When CdMnTe₂ in Cm (ε_biax = -1.5% in the (001) plane) is calculated with mBJ, the magnetization M is 0.00 μB/atom.

We ran DFT (PBE) on Hf4Sn2SiGeO16 in P-4m2 and found that its electron band mass is 0.51 m₀.

When a sheet of WMoTe4 is calculated with DFT (r2SCAN), the workfunction is 4.66 eV.

We ran DFT (PBEsol) on CaCuP in P63/mmc (+1.5% biaxial strain in the (0001) plane) and found that its average DOS within approximately ±0.2 eV of the Fermi level is 0.054 states/eV per atom, its total energy per atom referenced to zero strain is 5.079 meV per atom and its average in-plane stress (σxx + σyy)/2 (tensile > 0) is 3.082 GPa.

We ran DFT (LDA) on MnS2 in Pa-3 and found that its magnetization M is 0.33 μB/atom.

We ran SevenNet-0 (machine-learned potential) on In6AlAs7 in I-4m2 and found that its Voigt–Reuss–Hill shear modulus is 18.38 GPa, its Hill-averaged Young's modulus is 48.45 GPa, its C11 is 72.75 GPa, its C12 is 28.20 GPa, its C13 is 33.55 GPa and its C33 is 62.56 GPa.

When TiSiC₂ in R3m (+1.6% strain applied along the [0001] axis) is calculated with DFT (PBEsol), the average volume per atom is 11.7 Å³ per atom.

We ran revPBE+D3(BJ) on Cd₂HgSeTe₂ in P3m1 (remark: doubtful: the gap is so narrow that the bands may be inverted) and found that its direction-averaged hole mass mh (harmonic mean) is 0.077 m₀.

We ran BLYP on RbScTiO₄ in I4mm and found that its direction-averaged hole mass mh (harmonic mean) is 4.180 m₀.

We ran DFT (PBE) on IrRu₂Co in P-6m2 and found that its average DOS within approximately ±0.2 eV of the Fermi level is 0.929 states/eV per atom, its spin polarization near the Fermi level is 1.70 % and its max. atomic spin moment ms is 1.274 Bohr magnetons.

When Ge₂Si₃C₃Sn₂ in R3m is calculated with DFT (LDA), the formation energy per atom is 0.48 eV/atom.

When NaCuO in I4/mmm (+1.5% strain applied along the [100] axis) is calculated with CHGNet 0.3.0+D3(BJ) (machine-learned potential), the average volume per atom is 14.7 Å³ per atom. Measurements on unstrained NaCuO (I4/mmm) find a volume of 15.27 Å³/atom (diffraction).

We ran DFT (PBEsol) on BiSbS₃ in C2 and found that its average volume per atom is 24.4 Å³ per atom.

When Mg2CdZnO4 in P4mm is calculated with DFT (PBEsol), the C13 is 119.5 GPa, the C33 is 202.8 GPa and the C44 is 76.49 GPa.

When Pb₃Sn₂S₄Se in Cm is calculated with DFT (PBEsol) (remark: doubtful), the average volume per atom is 26.6 Å³ per atom.

We ran r2SCANh on PbZrO₃ in P4mm and found that its theoretical band gap is 3.21 eV.

When GaB₂AsSb₂ in Imm2 is calculated with WC, the theoretical lowest direct band-gap energy E_dir is 1.234 eV.

We ran GFN1-xTB (tight binding) on WMoS₂Se₂ in P3m1 (ε_biax = -3% in the (0001) plane) (remark: doubtful: it relaxed to a cell whose proportions differ from the given one's by over 8%) and found that its total energy per atom referenced to zero strain is 20.77 meV per atom and its average in-plane stress (σxx + σyy)/2 (tensile > 0) is -6.475 GPa.

We ran DFT (PBE) on Nb₂O₅ in I4/mmm (remark: doubtful) and found that its lattice parameter c is 9.648 angstrom.

When YB3O6 in Ibam is calculated with HSE06@PBE, the theoretical lowest direct band-gap energy E_dir is 7.299 eV.

We ran PET-MAD-S 1.6 (machine-learned potential) on MgAl₃B₈ in Pmmm and found that its average volume per atom is 8.6 Å³ per atom.

When Sn3Si in P63mc is calculated with DFT (PBE), the formation energy per atom is 0.12 eV/atom.

We ran SCAN on Li₂MgMnPd₄ in R-3m (ε_biax = -3.6% in the (0001) plane) and found that its average volume per atom is 13.4 Å³ per atom.

When Si₃C₅ in P-43m (ε_biax = -0.75% in the (001) plane) is calculated with DFT (PBE), the wavenumber of the lowest-lying optical phonon at the Brillouin zone centre (negative if imaginary) is 378.7 cm-1.